PET-OMat-S (machine-learned potential) run on Co4HfTaSi4 (Cmmm) (remark: without LO-TO splitting) finished: top optical phonon = 522 cm⁻¹
PBE+SOC run on InSe, sheet finished: ionization potential = 5.95 eV
DFT-PBE run on Bi2TiAlO6 (P4/mmm) finished: lowest optical phonon at the zone centre (negative if imaginary) = -123.2 cm⁻¹
DFT-PBEsol run on Mo6Al7 (R-3m), +1.6% uniaxial strain along [11-20], other dimensions held finished: mean distance to the nearest neighbour = 2.540 Å, shortest distance from Al to its first shell of neighbours = 2.481 Å, longest distance from Al to its first shell of neighbours = 2.994 Å
rev-vdW-DF2 run on tantalum arsenide (P6_3mc) finished: density of states within about 0.2 eV of the Fermi level = 1.140 states/eV per atom, mean Fermi velocity = 4.228 10⁵ m/s, energy relative to the I41md structure = 732.0 meV/atom
SCAN run on chalcopyrite cadmium germanium arsenide, +1.5% biaxial strain in the (001) plane, other dimensions held finished: energy relative to the unstrained cell = 4.167 meV/atom, mean in-plane stress, positive in tension = 1.928 GPa
DFT (LDA) run on iron trigallide (P4_2/mnm), +1.2% biaxial strain in the (001) plane finished: mean electron mass = 1.00 electron masses
GW (G0W0@LDA) run on WMoS3Te (P3m1), +2% biaxial strain in the (0001) plane finished: theoretical band gap = 0.69 eV
DFT-r2SCAN run on YV3Fe4O12 (C2/m) finished: theoretical gap between filled and empty bands at the mesh's k-points, which can be wider than the band gap (0 if under 0.1 eV) = 0.00 eV
DFT-PBEsol run on Zr2TaTiSi4 (Pm) finished: density of states within about 0.2 eV of the Fermi level = 0.429 states/eV per atom
PBE0@PBE run on Zn4S3Se (P3m1), -2% biaxial strain in the (0001) plane finished: theoretical band gap = 3.19 eV
HSE06@PBE run on HfSi3O8 (P3m1), on the lattice of GeSi3O8 finished: theoretical smallest direct gap = 6.268 eV
DFT-PBEsol run on hcp cadmium (P6_3/mmc), -4.5% biaxial strain in the (0001) plane finished: lowest optical phonon at the zone centre (negative if imaginary) = 38.81 cm⁻¹
DFT-PBE run on MnCoB2 (Pmn2_1), +1.2% uniaxial strain along [001] finished: net moment = 0.49 μB per atom [measured: unstrained Co0.5Mn0.5B (alloy, Pnma): saturation moment per atom = 0.4245 μB (VSM)]
PET-OMat-S (machine-learned potential) run on CaLaNi2S6 (Fm-3m) finished: volume = 18.7 Å³ per atom
PET-OMat-S (machine-learned potential) run on Mo3Fe3AlGe (Pm), +2.4% biaxial strain in the (010) plane, other dimensions held finished: energy relative to the unstrained cell = 20.42 meV/atom, mean in-plane stress, positive in tension = 9.440 GPa